DFT results

zinc-blende InAs (F-43m), -1.5% biaxial strain in the (001) plane; PBEsol+D3; minimum optical phonon frequency ω_min at the Γ point (imaginary modes negative) 221.8 cm^-1
PbSiSn₂ (Pmm2), biaxial ε∥ = +1.5%, (001) plane; LAK (remark: doubtful); near-Fermi-level density of states (DOS, window half-width ≈ 0.2 eV) 0.086 states/eV per atom
La2ScAlO6 (R-3), -0.8% biaxial strain in the (0001) plane; DFT (PBE); total energy per atom referenced to zero strain 1.841 meV atom⁻¹; mean in-plane stress σ∥ (positive = tensile) -2.900 GPa
AgCu₂Pt (P2/m), biaxial ε∥ = +1%, (001) plane; DFT (PBEsol); unit cell dimension a 4.548 Å; b lattice parameter 2.792 Å; unit-cell edge length c 4.704 Å; calculated density 12.76 g/cm³; ⟨dNN⟩ 2.641 Å; minimum first-shell coordination distance d_min of Pt 2.641 Å
HfNbSi₂ (Cmmm); DFT (PBEsol); theoretical bandgap 0.0 eV
AgBiO₄Zn₂ (Pmc2₁), +4.5% (001) biaxial strain, out-of-plane dimension fixed; DFT (PBEsol); ⟨dNN⟩ 2.072 Å; minimum first-shell coordination distance d_min of O 2.032 Å; maximum first-shell bond length around oxygen 2.185 Å
KLaPt₂Sb₂ (Pmm2); DFT (PBE); maximum first-shell bond length around potassium 3.503 Å
NaGe3P3 (Pmc21), -2% biaxial strain in the (001) plane; HSE03; theoretical Eg^dir 2.085 eV
lutetium niobate (LuNbO₄) (P4̄m2); DFT (PBEsol); E_f -3.1 eV/atom
hcp Ru (P63/mmc), +1% biaxial strain in the (0001) plane; r2SCAN meta-GGA; near-Fermi-level density of states (DOS, window half-width ≈ 0.2 eV) 0.787 states/eV per atom; average Fermi velocity 6.681 10⁵ m/s
CMoNTi₂W (Imm2), biaxial ε∥ = +1%, (001) plane; DFT (PBE); theoretical bandgap 0.0 eV
B2 iron monosilicide; MACE-MPA-0 (machine-learned potential); energy relative to the P213 phase -11.32 meV atom⁻¹
FePdSe₂Te₂ (P2/m); DFT-LDA; atomic volume 21 Å3/atom
BiFe₂O₆Ti (R3); DFT (PBEsol); E_f -1.7 eV/atom
indium fluoride (InF₃) (Pm3̄m); DFT (PBE) (remark: without LO-TO splitting); highest Γ-point phonon frequency 512 cm^-1
CaMn₂Sb₂ (P3̄m1); DFT (PBE); unit cell dimension a 4.457 Å; unit-cell edge length c 7.460 Å; calculated density 5.091 g/cm³; ⟨dNN⟩ 2.762 Å [experimental value: a = 4.52, c = 7.456 Å (single crystal, 120 K, single-crystal XRD)]
hexagonal lanthana, uniaxial strain ∥ [11̄00]: +1.5%, transverse dimensions constant; DFT (PBEsol) (remark: without LO-TO splitting); highest Γ-point phonon frequency 434 cm^-1 [experimental value: unstrained La2O3 (P-3m1): highest zone-centre phonon 408 cm⁻¹ (single crystal, Raman spectroscopy)]
CuCoPtNi (Pmmm), +1.5% biaxial strain in the (100) plane; DFT (PBE) (remark: doubtful: it includes the strain energy of another functional's geometry); total energy per atom referenced to zero strain -12.13 meV atom⁻¹
LiAgFeTe2 (C2/m); DFT (PBEsol) (remark: not the ground state); magnetic moment per atom 0.6 μ_B/atom
MnGeO3 (R3c), -2.4% biaxial strain in the (0001) plane; DFT-LDA; theoretical bandgap 0.0 eV
ZnHgBr4, sheet, +2.4% biaxial strain in its plane; PBE+D4; hole effective mass mh* harmonically averaged over directions 0.903 m₀; total energy per atom referenced to zero strain 6.128 meV atom⁻¹; mean in-plane stress (σxx + σyy)/2 (negative in compression) 0.940 N/m
HfSSe, two-dimensional structure; DFT (PBE); theoretical bandgap 0.9 eV
strontium nitride iodide (Sr₂NI) (R3̄m); DFT (PBE); atomic volume 28 Å3/atom [experimental value: volume 26.69 Å³/atom (150 K, diffraction)]
TaPtS4 (P2/m), at 6 GPa; rVV10; theoretical bandgap 0.0 eV
In₂N₇Sc₅ (C2/m); r2SCAN meta-GGA (remark: doubtful: it includes the strain energy of another functional's geometry); E_f -1.5 eV/atom
PtPd2NiGe4 (Pm), -4.5% biaxial strain in the (001) plane; DFT (PBE); near-Fermi-level density of states (DOS, window half-width ≈ 0.2 eV) 0.377 states/eV per atom; total energy per atom referenced to zero strain 40.07 meV atom⁻¹; mean in-plane stress σ∥ (positive = tensile) -8.969 GPa
GeO₂Pb (Cm), 2 GPa; HSE06@PBE; theoretical Eg^dir 2.234 eV
AgSn₂ (Fm3̄m); DFT (PBEsol); G_VRH 3.78 GPa; Hill-averaged Young's modulus 11.13 GPa; second-order elastic constant C11 85.56 GPa; second-order elastic constant C12 57.04 GPa; second-order elastic constant C44 0.84 GPa; VRH Poisson's ratio 0.472
mercury telluride (HgTe) (F4̄3m), uniaxially strained by +2.4% along [001]; MACE-MPA-0+D3(BJ) (machine-learned potential); atomic volume 36 Å3/atom [experimental value: unstrained HgTe (F-43m): volume 34.01 Å³/atom (diffraction)]
Ca₆O₈Sn (Fm3̄m); DFT (PBEsol); hole effective mass mh* harmonically averaged over directions 1.047 m₀
gadolinium dicarbide (GdC₂) (I4/mmm); DFT (PBEsol) (remark: not the ground state); calculated density 7.189 g/cm³; ⟨dNN⟩ 1.687 Å; unit cell dimension a 3.670 Å; unit-cell edge length c 6.219 Å; mean distance d_avg of the 10 nearest atoms from the Gd site 2.632 Å [experimental value: density 6.939 g/cm³ (X-ray), a = 3.718, c = 6.275 Å (α, tetragonal CaC2 type)]
Ge₂PdPt₅Si (Amm2), 3 GPa; r2SCAN meta-GGA; unit cell dimension a 3.594 Å; b lattice parameter 11.39 Å; unit-cell edge length c 6.541 Å; calculated density 15.57 g/cm³; ⟨dNN⟩ 2.482 Å; minimum first-shell coordination distance d_min of Si 2.484 Å